At the HSE06 level, rhombohedral CdIn4P4Se (space group R3m, rhombohedral) shows a calculated electronic band gap of 1.21 eV.

According to PET-OMat-S (machine-learned potential), orthorhombic Mn5Si (space group Cmmm, orthorhombic) has a volume of 11.0 Å3/atom.

At the PBEsol level, rhombohedral Cu2SnSb (space group R-3m, rhombohedral) shows a crystallographic density Dx of 8.013 g/cm³, an average distance from each atom to its closest neighbor of 2.665 angstrom, a cell length a of 3.962 angstrom, a c lattice constant of 16.81 angstrom and a mean bond length between the Cu site and its 6 nearest neighbours of 2.683 angstrom.

According to HSE06+BSE, akimotoite (magnesium metasilicate) (+2.25% shear strain between [11-20] and [0001]) has a BSE refractive index at 589 nm of 1.790. In experiments on unstrained MgSiO3 (phase not stated), the refractive index is 1.65 (at 589 nm).

According to PBEsol, ilmenite SnTiO3 has a minimum optical phonon frequency ω_min at the Γ point (imaginary modes negative) of 82.40 cm⁻¹, a κL perpendicular to c at 300 K of 10.48 W/(m·K) and a c-axis lattice thermal conductivity at 300 K of 1.336 W/(m·K).

At the r2SCAN level, orthorhombic CaCu2O4 (space group Pmna, orthorhombic) shows a cell length a of 5.254 angstrom, a unit-cell parameter b of 3.937 angstrom, a c lattice constant of 8.231 angstrom, a crystallographic density Dx of 4.509 g/cm³ and an average distance from each atom to its closest neighbor of 1.904 angstrom.

At the rVV10 level, W2C3 (space group P63/mmc) (on the lattice of W2N3) shows a minimum optical phonon frequency ω_min at the Γ point (imaginary modes negative) of -32.82 cm⁻¹.

At the BLYP level, rhombohedral Pb4SSeTe2 (space group R3m, rhombohedral) (remark: doubtful) shows an average electron effective mass of 0.16 m_0.

According to HSE06, orthorhombic B4P3Sb (space group Amm2, orthorhombic) has a calculated electronic band gap of 1.09 eV.

At the r2SCAN level, cubic Ta3Ir (space group Pm-3n, cubic) shows a crystallographic density Dx of 17.92 g/cm³, an average distance from each atom to its closest neighbor of 2.649 angstrom, a cell length a of 5.145 angstrom and a mean bond length between the Ta site and its 14 nearest neighbours of 2.990 angstrom.

At the PET-OMAD-S (machine-learned potential) level, tetragonal HfFeGa5 (space group P4/mmm, tetragonal) (-3.6% uniaxial strain along [100], other dimensions held) (remark: without LO-TO splitting) shows a highest optical phonon frequency at Γ of 336 cm⁻¹.

At the PBEsol level, rhombohedral HgGaSbTe (space group R3m, rhombohedral) shows a calculated electronic band gap of 0.00 eV.

At the HSE06 level, monoclinic Ba3CuAg2O6 (space group C2/m, monoclinic) shows an electronic density of states near the Fermi level (within about 0.4 eV) of 0.126 states/eV per atom and an energy relative to the composition-weighted average of BaCuO2 and BaAgO2 in their P4/mmm forms of -19.25 meV/atom.

At the PBEsol level, orthorhombic PtNiCu2 (space group Pmm2, orthorhombic) shows a magnetization M of 0.06 Bohr magnetons per atom.

At the rMGGAC level, trigonal NbMoSeTe3 (space group P3m1, trigonal) (+3% biaxial strain in the (0001) plane) (remark: doubtful: the run may have ended in a false, metastable or unconverged electronic or spin state) shows a magnetization M of 0.00 Bohr magnetons per atom.

At the r2SCAN+D3(BJ) level, monoclinic NbCdBr4 (space group C2/m, monoclinic) shows a ΔHf of -0.95 eV/atom.

According to HSE06, monoclinic Ta2TiGeSi5 (space group C2, monoclinic) has a calculated electronic band gap of 0.00 eV.

At the PBEsol level, YMn2Ga2 (space group I4/mmm) (remark: not the ground state) shows a c13 of 79.41 GPa, a c33 of 162.9 GPa, a c44 of 68.03 GPa, a maximum local spin moment of 2.469 μ_B and a Poisson's ratio νH in the Hill approximation of 0.317.

According to OFR2, cubic TaSi (space group P2_13, cubic) (remark: doubtful: it includes the strain energy of another functional's geometry) has a ΔHf of -0.43 eV/atom.

According to r2SCAN, Mn6InGaC2 (space group Fm-3m) has a magnetization M of 1.96 Bohr magnetons per atom.

According to PBEsol, MgInP (space group P3m1) (remark: without LO-TO splitting) has a highest optical phonon frequency at Γ of 255 cm⁻¹.

According to r2SCAN+D3(BJ), monoclinic BiSb3S4Te2 (space group Cm, monoclinic) (+2% uniaxial strain along [010], other dimensions held) has a minimum optical phonon frequency ω_min at the Γ point (imaginary modes negative) of -47.09 cm⁻¹.

According to HSE06, hexagonal diamond Si (space group P63/mmc) (+4.5% shear strain between [1-100] and [0001]) has a calculated electronic band gap of 0.86 eV. Experimentally, unstrained Si (4-layer polytype, P63/mmc) has a band gap of 1.2 eV (optical transmission).

According to r2SCAN, bixbyite In2O3 (space group Ia-3) (+1.5% biaxial strain in the (111) plane) has an E(ε) − E(0) of 4.577 meV/atom and a mean in-plane normal stress in the tension-positive convention of 3.679 GPa.